Computed values

1. triclinic Co2Rb5F12 (space group P-1): r²SCAN+U heat of formation -2.6 eV/atom
2. orthorhombic Ga2RhEu (space group Cmcm): r2SCAN meta-GGA modulus of elasticity in shear 26 GPa, Young's modulus (Y) 68 GPa
3. monoclinic LiSi2BO6 (space group C2): r2SCAN meta-GGA calculated energy band gap 6.7 eV
4. LiBO2 (space group I-42d): DD-r²SCANH calculated energy band gap 11.4 eV; vs experimental value: LiBO2 (P21/c): optical gap = 7.56 eV (vacuum-UV transmission cutoff)
5. zircon-type ThGeO4: r²SCAN+rVV10 heat of formation -3.1 eV/atom
6. triclinic HgTe (space group P-1): HSE06 hybrid DFT calculated minimum direct band gap 1.37 eV; vs experimental value: HgTe (F-43m): band gap = 0 eV (a semimetal, at an unstated temperature)
7. BaThCl6 (space group P-6): r²SCAN+rVV10 heat of formation -2.7 eV/atom
8. tetragonal Al2SrS4 (space group I-4): HSE06 hybrid DFT calculated energy band gap 5.0 eV